{"formula": "GaAs", "xc": "PBE+D3(BJ)", "volume [Å³/atom]": 23, "experimental value": "volume 22.59 Å³/atom (diffraction)"}
{"formula": "ordered In0.5Al0.5P0.5Sb0.5", "sg": "Pmm2", "case": "point defect Sb_Al^0, 32-atom cell, μi = μi(pure element)", "xc": "GGA-PBE", "formation energy [eV]": 1.6}
{"formula": "Hf2VS3Te3", "sg": "Cm", "case": "sheet, 2 monolayers", "xc": "LDA", "remark": "doubtful", "work function [eV]": 5.4}
{"formula": "AlBN2", "sg": "R3m", "case": "(11-20) surface, film 5.7 angstroms in thickness", "xc": "GGA-PBEsol", "electron affinity [eV]": 2.7}
{"formula": "ZnCl2", "sg": "P42/nmc", "case": "sheet, 3 layers", "xc": "HSE06@PBE", "calculated smallest direct gap [eV]": 5.435}
{"formula": "fcc CoH", "xc": "AM05", "net magnetic moment [μB/atom]": 0.6}
{"formula": "rutile VO2", "case": "(100) surface, film 6.8 angstroms in thickness", "xc": "GGA-PBEsol", "work function [eV]": 5.7, "experimental value": "VO2 (P21/c): work function 4.81 eV"}
{"formula": "BaNa2S2", "sg": "P-3m1", "case": "(11-20) surface, film 13.6 angstroms in thickness", "xc": "GGA-PBEsol", "surface energy [J/m2]": 0.5}
{"formula": "ordered K0.75Na0.25InTe2", "sg": "P422", "xc": "GGA-PBEsol", "hole mass (harmonic mean over directions) [m_e]": 0.537, "energy of mixing from KInTe2 and NaInTe2 in the I4/mcm structure [meV/atom]": 2.713}
{"formula": "Cd3ZnTe3Se", "sg": "Amm2", "xc": "PET-OMAD-S+D3(BJ) (machine-learned potential)", "volume [Å³/atom]": 30}
{"formula": "3C-SiC", "sg": "F-43m", "xc": "GGA-PBE", "calculated widest gap near the Fermi level [eV]": 1.349, "calculated gap between filled and empty levels [eV]": 1.349, "experimental value": "band gap 2.3 eV (β, sphalerite, 298 K)"}
{"formula": "ZrO2", "sg": "P42/nmc", "case": "(100) surface, film 5.4 angstroms in thickness", "xc": "GGA-PBE", "ionization energy [eV]": 4.8}
{"formula": "Ga3AsN2", "sg": "Cmc21", "xc": "GGA-PBEsol", "formation energy [eV/atom]": -0.3}
{"formula": "PdPb2", "sg": "I4/mcm", "case": "(101) surface, film 9.1 angstroms in thickness", "xc": "LDA", "work function [eV]": 4.0}
{"formula": "ScSn3", "sg": "P63/mmc", "case": "(0001) surface, film 11.3 angstroms in thickness", "xc": "r2SCAN+SOC", "calculated band gap [eV]": 0.0}
{"formula": "LiSbO2", "sg": "P4mm", "case": "sheet, 3 monolayers", "xc": "rev-vdW-DF2", "cleavage energy [J/m2]": 0.2}
{"formula": "ordered MoS0.25Se1.75", "sg": "P3m1", "case": "point defect P_Se (site 3 of 7), 1-in-21 replacement", "xc": "LDA", "remark": "doubtful", "net spin moment of the cell [μB]": 0.054, "largest spin moment on one atom [μB]": 0.019}
{"formula": "ordered Si0.625Ge0.375", "sg": "P-43m", "xc": "GGA-PBEsol", "lattice constant a [Å]": 5.527}
{"formula": "MgF2", "sg": "Pa-3", "case": "point defect S_F, 1-in-16 replacement", "xc": "GGA-PBE", "net spin moment of the cell [μB]": 1, "largest spin moment on one atom [μB]": 0.436}
{"formula": "SnSi5", "sg": "P3m1", "case": "point defect Bi_Sn, 1-in-4 replacement", "xc": "r²SCAN", "substitution energy [eV]": 1.2}
{"formula": "AuGa", "sg": "Pnma", "xc": "PBEsol+D3", "calculated band gap [eV]": 0.0, "experimental value": "band gap 0 eV (a metal, no gap)"}
{"formula": "PdAg3", "sg": "Pnnm", "case": "(100) surface, film 10.0 angstroms in thickness", "xc": "EAM (force field)", "surface energy [J/m2]": 1.1}
{"formula": "CoCu", "sg": "P-6m2", "case": "(11-20) surface, film 6.1 angstroms in thickness", "xc": "GGA-PBEsol", "work function [eV]": 4.6}
{"formula": "KRbAu2", "sg": "Fm-3m", "case": "(110) surface, 14.5 Å film", "xc": "r2SCAN+rVV10", "ionization energy [eV]": 3.6}
{"formula": "cubic AlN", "sg": "F-43m", "xc": "GGA-PBE", "volume [Å³/atom]": 11, "experimental value": "AlN (P63mc): volume 10.43 Å³/atom (diffraction)"}
{"formula": "Sn6Ge5Si", "sg": "P1", "case": "point defect H_i^0, cell size N_atoms = 24", "xc": "rev-vdW-DF2", "remark": "doubtful", "density of states within about 0.4 eV of the Fermi level [states/eV per atom]": 0.161}
{"formula": "hexagonal LaCl3", "sg": "P63/m", "case": "point defect H_i^0, cell size N_atoms = 24", "xc": "GGA-PBEsol", "remark": "doubtful: the moment doesn't fit the electron count, so bands are partly filled on this k-mesh", "net spin moment of the cell [μB]": 0.858, "largest spin moment on one atom [μB]": 0.113}
{"formula": "ordered W0.5Mo0.5N", "sg": "P63/mmc", "case": "point defect O_N, 1-in-16 replacement", "xc": "GGA-PBEsol", "lattice constant a [Å]": 2.839, "lattice constant c [Å]": 11.40, "mean distance from the doped site to its 6 nearest neighbours [Å]": 2.228, "change in volume per atom [%]": 0.425}
{"formula": "Ru", "case": "point defect Ru_i^0, 36-atom cell, μi = μi(pure element)", "xc": "GGA-PBE", "remark": "doubtful: it includes the strain energy of another functional's geometry", "formation energy [eV]": 12.2}
{"formula": "ordered ZnSe0.5Te0.25S0.25", "sg": "I-42m", "case": "(100) surface, film 5.7 angstroms in thickness", "xc": "GGA-PBEsol", "electron affinity [eV]": 3.7}
{"formula": "Hf2S3Se", "sg": "P3m1", "case": "Sb substituting for S (site 1 of 3), 1 in 12", "xc": "HSE", "remark": "doubtful: the step to a band edge, which was taken from another method's bands, may not hold here", "calculated gap between filled and empty levels [eV]": 0.000}
{"formula": "CoFe", "sg": "Imma", "case": "(001) surface, 7.9 Å film", "xc": "GGA-PBEsol", "surface energy [J/m2]": 2.6}